{"formula": "Pb2WO5", "sg": "C2/c, monoclinic", "experiment": "band gap 3.4 eV (powder, UV/Vis reflectance edge)", "xc": "HSE06", "calculated band gap [eV]": 2.97}
{"formula": "tetragonal strontium magnesium molybdenum oxide", "experiment": "band gap 2.7 eV (powder, diffuse reflectance)", "xc": "GGA-PBE", "calculated band gap [eV]": 2.22}
{"formula": "Li2SiH6", "sg": "P4_2/mnm, tetragonal", "xc": "HSE06", "calculated band gap [eV]": 3.73}
{"formula": "PbF4", "sg": "P4/nbm", "xc": "HSE06", "calculated band gap [eV]": 3.46}